DFT results

rVV10 gives GeSc₂Se₂Te₂ in R3m, No. 160 a density of electronic states g(E) within roughly 0.2 eV on either side of the Fermi level of 0.230 states/eV per atom.

PBEsol gives ordered Sn₁.₅Ge₃.₅C in Cm, No. 8 (remark: doubtful) a density of electronic states g(E) within roughly 0.4 eV on either side of the Fermi level of 0.164 states/eV per atom.

PBEsol gives Sn₈AuNi in C222, No. 21 a crystallographic density Dx of 8.520 g cm⁻³, a mean NN distance of 2.712 angstrom, a lattice parameter a of 6.401 angstrom, a b-axis lattice constant of 11.42 angstrom, a lattice parameter c of 6.427 angstrom and an average of the 8 shortest interatomic distances from the Ni site of 2.697 angstrom.

PBE predicts that NbLi₂SbO₆ in R3, No. 146 (R3 ordering, 100% unlike pairs) (remark: doubtful: it includes the strain energy of another functional's geometry) has an E_rel (reference: R3 ordering, 46% unlike pairs) of -45.02 meV atom⁻¹.

PBE predicts that V₂MgO₄ in Imma, No. 74 (shear strain of +1.5% between the [100] and [001] directions) has a density of electronic states g(E) within roughly 0.4 eV on either side of the Fermi level of 0.425 states/eV per atom, a near-EF spin polarization of 92.40 %, a largest local spin magnetic moment μ_spin of 2.028 μB, a strain energy per atom of 0.617 meV atom⁻¹ and a shear stress σs of 1.237 GPa. Measurements on unstrained V2MgO4 (tetragonally distorted spinel, I-4m2) find an ordered moment of 0.47 μB (for V, neutron diffraction).

PBE predicts that Ga₂AlN₃ in P3m1, No. 156 has a volume of 11.4 A^3/atom.

SCAN predicts that PdAg₂P₂O₇ in C2/c, No. 15 has a theoretical minimum direct energy gap of 1.658 eV.

HSE03 predicts that ordered Mg₀.₅Zn₀.₅Te in P3m1, No. 156 (biaxially strained by +0.8% in the (0001) plane) has a theoretical energy gap of 2.00 eV.

PBE predicts that CoPtSi₄ in R-3m, No. 166 has a density of electronic states g(E) within roughly 0.2 eV on either side of the Fermi level of 0.185 states/eV per atom.

PBE predicts that Mo₂VTaO₁₁ in R3m, No. 160 has an average electron effective mass of 0.80 m₀.

PBE gives ordered Hf₀.₅Zr₀.₅ in P-6m2, No. 187 (at 3 GPa) a density of electronic states g(E) within roughly 0.2 eV on either side of the Fermi level of 0.894 states/eV per atom and an average Fermi velocity of 3.103 10⁵ m/s.

PBEsol predicts that Co₄NbTi in F-43m, No. 216 (remark: doubtful) has a magnetic moment per atom of 0.21 Bohr magnetons per atom.

rev-vdW-DF2 gives h-boron nitride a theoretical energy gap of 3.49 eV. In experiments on it, the band gap is 6.0 eV (hexagonal (α-BN), approximate).

LDA gives nickel (Ni) in I4/mmm, No. 139 a volume of 9.9 A^3/atom. Measurements on Ni (Fm-3m) find a volume of 10.94 Å³/atom (293 K, diffraction).

PET-OMat-S (machine-learned potential) gives Sn₃Sr₂BaO₆ in C2, No. 5 (biaxially strained by -1.2% in the (001) plane) a strain energy per atom of 1.211 meV atom⁻¹ and an average in-plane stress (σxx + σyy)/2 (tensile > 0) of -0.849 GPa.

LDA gives germanium nitride (Ge₃N₄) in P31c, No. 159 a lowest q = 0 optical phonon frequency ν_opt (minus sign if imaginary) of 113.2 cm⁻¹ and an average high-frequency dielectric constant of 5.048.